DFT results

compound, space group, case, functional, remark, result, experimental value
Al4Cu2Ag, "R-3m, No. 166", -, HISS, -, theoretical E_gap 0.00 eV, -
FeMoSrP2, "I-4m2, No. 119", -, DFT (PBEsol), -, formation energy -0.73 eV/atom, -
ordered KGaI0.5Br2.5, "P1, No. 1", -, DFT (PBEsol), doubtful, ⟨ε∞⟩ 5.354; n∞ (orientational average) 2.314, -
AuAgCs8Br6, "Immm, No. 71", -, PET-OMAD-S (machine-learned potential), -, volume 46.8 Å^3/atom, -
Sn4S3Se, Amm2, at 3 GPa, GW (G₀W₀@HSE06), -, theoretical E_gap 0.36 eV, "SnS0.75Se0.25 (alloy, orthorhombic, Pnma): smallest direct gap 1.2 eV (film, UV-Vis transmission)"
Rh2ScLaTe2, "P-4m2, No. 115", -, SCAN+rVV10, -, me* 0.44 m₀, -
WTi2B2, "P4/mbm, No. 127", -, DFT (PBEsol), without LO-TO splitting, highest phonon wavenumber at q = 0 (without LO–TO splitting) 675 1/cm, -
WMnSe4, "P2/c, No. 13", -, PET-OMat-S (machine-learned potential), -, minimum optical phonon frequency ω_min at the Γ point (imaginary modes negative) 13.90 1/cm, -
FeCl2 (iron dichloride), -, "two-dimensional structure, on the lattice of CuCl2", DFT (PBEsol), doubtful, DOS near EF (about ±0.2 eV) 0.998 states/eV per atom, -
XeC2O4F2, C2/m, at 0.5 GPa, r²SCAN+D3(BJ), doubtful, hole eff. mass (directional harmonic avg.) 4.320 m₀, -
V6MoFe, P4/mmm, -, HSE06 hybrid DFT, -, DOS near EF (about ±0.2 eV) 0.654 states/eV per atom, -
CdAl2O4 (cadmium aluminum oxide), "P2_1/m, No. 11", +1% biaxial strain in the (001) plane, PET-MAD-S 1.6 (machine-learned potential), -, elastic strain energy 1.522 meV/atom; mean biaxial stress (tension positive) 2.735 GPa, -
In2ScY5O2, "Amm2, No. 38", -, DFT (PBEsol), -, calculated density 5.903 g/cm3; ⟨dNN⟩ 2.523 Å; cell length a 9.442 Å; lattice parameter b 3.591 Å; unit-cell parameter c 12.46 Å; ⟨d⟩ from the In site to its 8 NNs 3.125 Å, -
ordered Ba0.5Sr0.5ZrO3, "Pmma, No. 51", Pmma order with 67% unlike pairs, DFT-LDA, doubtful: it includes the strain energy of another functional's geometry, formation energy -3.66 eV/atom, -
PtSnNbS6, "P3m1, No. 156", +1.12% shear strain between [1-100] and [11-20], DFT-LDA, -, DOS near EF (about ±0.2 eV) 0.270 states/eV per atom, -
C10H12N2, "P-1, No. 2", -, rVV10, without LO-TO splitting, highest phonon wavenumber at q = 0 (without LO–TO splitting) 3185 1/cm, -
ZnSiP2 (zinc silicon diphosphide), "Pna2_1, No. 33", -0.75% uniaxial strain along [100], DFT (PBEsol), -, median optical excitation energy 4.282 eV; elastic strain energy 0.510 meV/atom; uniaxial stress (tension positive) -1.101 GPa, -
ordered Cd0.5Hg0.5Se0.25Te0.75, "Fmm2, No. 42", -, r2SCAN meta-GGA, doubtful: the gap is so narrow that the bands may be inverted, hole eff. mass (directional harmonic avg.) 0.059 m₀, -
Ni3Pd3Fe2, "Pm, No. 6", -0.75% biaxial strain in the (001) plane, TASK, -, net magnetic moment μ 1.15 μ_B/atom, -
Sn3GaPd2Ca2, "Cm, No. 8", -, r2SCAN meta-GGA, -, volume 22.1 Å^3/atom, -
Mn2FePtNi2, P4mm, -, DFT (PBEsol), -, cell length a 2.714 Å; unit-cell parameter c 10.04 Å; calculated density 10.74 g/cm3; ⟨dNN⟩ 2.512 Å, -
Ga2Nb5C3, "R-3m, No. 166", -, SG4, -, DOS near EF (about ±0.2 eV) 0.327 states/eV per atom, -
AgBr3, "R-3m, No. 166", -, PET-OMat-S (machine-learned potential), -, volume 32.9 Å^3/atom, -
LaCdSrBaTe4, "P2/m, No. 10", -, r2SCAN meta-GGA, -, Debye temperature (elastic) 176.8 K, -
VW2S5Te, "P3m1, No. 156", -, vdW-DF2, -, net magnetic moment μ 0.09 μ_B/atom, -
RhCs2F6, "P-3m1, No. 164", -, DFT (PBEsol), -, elastic stiffness constant C44 8.35 GPa; largest atomic spin magnetic moment 0.588 μ_B; Poisson's ratio from the Hill-averaged bulk and shear moduli 0.307; longitudinal sound speed in the polycrystalline material 2.649 km/s; transverse wave speed cT in a polycrystalline solid 1.398 km/s; Debye temperature (elastic) 176.6 K, -
fcc metallic silver, -, -1.5% biaxial strain in the (110) plane, r2SCAN meta-GGA, -, calculated density 10.52 g/cm3; ⟨dNN⟩ 2.859 Å; minimum distance from Ag to its nearest neighbors 2.859 Å; longest Ag–neighbour distance in the first coordination sphere 2.947 Å; relative change in the (110) interplanar spacing 1.535 %, unstrained Ag (Fm-3m): density 10.5 g/cm³ (pure)
VF3 (vanadium trifluoride), "Pm-3m, No. 221", spins parallel, DFT (PBEsol), -, volume 14.1 Å^3/atom, VF3 (R-3c): volume 12.95 Å³/atom (diffraction)
CaSnCl4, C2/m, +1.2% biaxial strain in the (100) plane, rev-vdW-DF2, -, theoretical E_gap 2.90 eV, -
SrIr2B2, Fddd, +3% biaxial strain in the (001) plane, PET-OMAD-S (machine-learned potential), -, elastic strain energy 18.97 meV/atom; mean biaxial stress (tension positive) 6.923 GPa, -
Cu2SiSe3, Cm, Cm order with 50% unlike pairs, AM05, -, DOS near EF (about ±0.4 eV) 0.279 states/eV per atom, -
SnPbTe2, "P4/mmm, No. 123", -, rev-vdW-DF2, doubtful: the gap is so narrow that the bands may be crossed or inverted, theoretical smallest direct gap 0.078 eV, -